PdNiGe2 in Pmn21; PET-OMat-S (machine-learned potential); K0 122 GPa
orthorhombic ReMoW2S8 in Pmm2, tantalum substituting for tungsten (site 1 of 2), 1 in 4; PBE+D3(BJ); substitution energy -2.17 eV
Mo4Ta, (0001)-oriented film, about 14 Å thick ({111} on the underlying cubic axes), with W for the outermost Mo; DFT (r2SCAN); DOS near EF (about ±0.2 eV) 0.636 states/eV per atom
orthorhombic Ir2TaZrSi2 in Pmn21, neutral iridium antisite on the zirconium site, 24-atom cell, from the pure elements; DFT (PBE); E_form 2.47 eV
GeBi2Te4, ultrathin sheet, under +1% of biaxial strain in its plane; DFT (PBEsol); lattice parameter a 4.336 Å; height difference Δz between the highest and lowest atoms 10.82 Å
In2AlP3 in Cc, (010) surface, 12.2 Å film; DFT (LDA); calculated band gap Eg 1.16 eV
orthorhombic ZnMgO2 in Ama2; DFT (PBE); cell volume per atom 12.8 Å3/atom
rhombohedral InTi3O6 in R3; PBE+rVV10L; net magnetic moment μ 0.30 μB/atom
tetragonal Ge2CO2 in I-4m2, ultrathin sheet, 1 layer; r²SCAN+D3(BJ); energy of cleavage 0.45 J m-2
tetragonal NbO2 in I41/a, neutral missing oxygen atom (site 1 of 2), 24-atom cell, O-rich; rSCAN (remark: doubtful: it includes the strain energy of another functional's geometry); E_form 6.28 eV
orthorhombic CrVB4 in Immm; DFT (PBEsol); crystal density 5.395 g/cm3; average nearest-neighbor distance ⟨dNN⟩ 1.896 Å; lattice parameter a 2.977 Å; cell parameter along the b axis 5.140 Å; cell length c 5.881 Å; mean nearest-neighbour (NN) distance of vanadium for a coordination number of 12 2.259 Å
tetragonal Cu2BaS2 in I4/mmm; DFT (PBEsol); cell volume per atom 18.5 Å3/atom; vs observed: Cu2BaS2 (Pnma): volume 19.51 Å³/atom (diffraction)
orthorhombic WTa in Cmmm, (010) surface plane, 11.5 Å film; DFT (r2SCAN) (remark: doubtful: it includes the strain energy of another functional's geometry); surface energy σ 2.91 J m-2
hexagonal WHfN2 in P-6m2, (11-20) surface plane, 5.9 Å film; DFT (PBE); DOS near EF (about ±0.2 eV) 0.685 states/eV per atom
tetragonal Li2NbTi in P4/mmm; DFT (PBE); DOS near EF (about ±0.4 eV) 0.803 states/eV per atom; highest phonon frequency at q = 0 for the cell used in the calculation 485.6 cm-1
Si3Ge3N8 in Cc; MACE-MPA-0+D3(BJ) (machine-learned potential); K0 190 GPa
orthorhombic AlGaMgO4 in Imma, neutral missing gallium atom, 28-atom cell; DFT (r2SCAN); net spin magnetic moment per cell 3 μ_B; maximum spin magnetic moment on a single atom 0.389 μ_B
rhombohedral Ti4HfN5 in R-3m; r²SCAN+SOC; DOS near EF (about ±0.4 eV) 0.386 states/eV per atom
CrP, (100) film, about 8 Å thick, with Sb for the outermost P; DFT (r2SCAN); net magnetic moment μ 0.77 μB/atom
orthorhombic GaInS2 in Pmn21; DFT (PBEsol); electron effective mass m* 0.27 m₀
rhombohedral AlGaO3 in R-3, (11-20) surface plane, 4.9 Å film; DFT (PBE); E_vac − E_CBM 4.78 eV
hcp Zn in P63/mmc, (0001) surface, 9.9 Å film; MS2; work function 4.37 eV; vs observed: work function 4.26 eV ((0001) face, photoelectric)
monoclinic Sb4Se3SI4 in Pm; SevenNet-0+D3(BJ) (machine-learned potential); mixing enthalpy with respect to Pnma SbSeI and Pnma SbSI 2.040 meV per atom
orthorhombic MoP2 in Cmc21, (010) surface plane, 22.3 Å film; DFT (PBEsol); average nearest-neighbor distance ⟨dNN⟩ 2.265 Å; film thickness (nucleus to nucleus) 21.23 Å; minimum atomic pair distance r_min 2.149 Å
Na2CoRuO4 in C2/m; DFT (PBEsol); net magnetic moment μ 0.59 μB/atom
orthorhombic Nb3TaO8 in Cmmm, (010) surface plane, 10.4 Å film; DFT (r2SCAN); DOS near EF (about ±0.2 eV) 0.403 states/eV per atom
monoclinic CrMoSi2 in P21, (001) surface plane, 9.4 Å film; DFT (r2SCAN); surface energy σ 2.27 J m-2
rhombohedral KNO3 in R3m, (11-20) surface plane, 8.3 Å film; PBE0@PBE; calculated band gap Eg 6.07 eV
NiCuSb2 in P-3m1; DFT (PBEsol); DOS near EF (about ±0.4 eV) 0.394 states/eV per atom
SiGe3N4O2 in P1; WC; calculated band gap Eg 3.35 eV
In2Ga2SSe3 in P3m1, neutral In vacancy (site 2 of 2), 32-atom cell; PBE+D3(BJ) (remark: doubtful: the moment doesn't fit the electron count, so bands are partly filled on this k-mesh); net spin magnetic moment per cell 0.556 μ_B; maximum spin magnetic moment on a single atom 0.025 μ_B
tetragonal PdCoFe2 in P4/mmm; DFT (PBE); K0 174 GPa